DFT results

We ran DFT (PBEsol) on cubic Heusler Ni2MnGa (+4.5% biaxial strain in the (111) plane, other dimensions held) and found that its theoretical band-gap energy is 0.00 eV. When unstrained Ni2MnGa (phase not stated) is measured, the band gap is 0 eV (metallic, no gap).
When chromium trioxide (CrO3) (Ama2, #40) is calculated with r2SCANh, the theoretical band-gap energy is 3.01 eV. Measurements on it find an optical gap of 2.0 eV (crystalline).
We ran HSE06@PBE on Y3AlO6 (R3, #146) (-3.6% uniaxial strain along [11-20], other dimensions held) and found that its theoretical band-gap energy is 6.62 eV.
When ordered PtSi0.25Ge0.75 (Pm, #6) (+0.5% biaxial strain in the (010) plane) is calculated with PW91, the theoretical band-gap energy is 0.00 eV.
We ran r2SCAN+D3(BJ) on K5NaS3 (P-62m, #189) and found that its theoretical band-gap energy is 1.89 eV.
We ran DFT-LDA on gold dioxide (AuO2) (Cmcm, #63) (-1.5% biaxial strain in the (001) plane) and found that its theoretical band-gap energy is 0.00 eV.
We ran DFT-LDA on Li2GaBO4 (C2/m, #12) and found that its theoretical band-gap energy is 3.45 eV.
When GaAl2N3 (Cmc2_1, #36) (-2.4% biaxial strain in the (001) plane, other dimensions held) is calculated with HSE06@PBE, the theoretical band-gap energy is 5.05 eV. Measurements on GaAl2N3 (alloy, P63mc) find a band gap of 4.87 eV (film, optical transmittance and reflectance).
We ran r2SCAN+rVV10 on LiFeS2 (C2/m, #12) and found that its theoretical band-gap energy is 0.23 eV.
We ran revPBE on CoPdPt2Ge2Si2 (I4mm, #107) (+0.5% biaxial strain in the (001) plane) and found that its theoretical band-gap energy is 0.00 eV.
When MoAg (Cmmm, #65) (+1% uniaxial strain along [001]) is calculated with DFT (PBE), the theoretical band-gap energy is 0.00 eV.
We ran DFT (PBE) on NaCl-type lithium iodide (-3% biaxial strain in the (001) plane, other dimensions held) and found that its theoretical band-gap energy is 4.29 eV. Experiment gives unstrained LiI (Fm-3m) a band gap of 6.0 eV.
When Sr2CaHf2O7 (I4mm, #107) is calculated with vdW-DF-cx, the theoretical band-gap energy is 3.52 eV.
When TaNbO5 (Amm2, #38) is calculated with rSCAN (remark: doubtful: the cells may differ in a second way, such as a distortion that only some of them made, so their differences needn't come from the stated change), the theoretical band-gap energy is 2.05 eV.
When zinc metasilicate (ZnSiO3) (Cm, #8) is calculated with TPSS, the theoretical band-gap energy is 1.11 eV.
When a sheet of Bi2ScIn3Sb2Te12 is calculated with DFT (PBE), the theoretical band-gap energy is 0.15 eV.